Simulation summary

We ran r²SCAN on Fe₅Ga (P4/mmm, No. 123) and found that its bulk elastic modulus is 158 GPa.

When InAl₃Sb₂As₂ (R3m, No. 160) is calculated with MACE-MPA-0 (machine-learned potential), the bulk elastic modulus is 52 GPa.

When PbFCl-type BiOBr is calculated with rev-vdW-DF2, the reciprocal of the direction-averaged inverse hole effective mass is 1.065 m0.

We ran vdW-DF-C09 on Mn2Ga2S5 (P-3m1) (no spin) (remark: doubtful: it includes the strain energy of another functional's geometry) and found that its energy relative to the FM-initialized state is 481.4 meV per Mn atom.

When CaCu3SiGe3O12 (R-3) is calculated with LDA+U, the theoretical bandgap is 1.99 eV.

When C₆H₁₈N₈O₆Te₂ (P1̄, No. 2) is calculated with LDA, the theoretical bandgap is 1.99 eV.

When Na₂AlVO₄ (P2/m, No. 10) is calculated with HSE06 (remark: not the ground state), the largest local magnetic moment (spin contribution) is 1.852 μB.

When In4Te3 (Pnnm) (-1.5% biaxial strain in the (100) plane) is calculated with HSE06, the theoretical bandgap is 0.43 eV. Experiment gives unstrained In4Te3 (Pnnm) a band gap of 0.46 eV.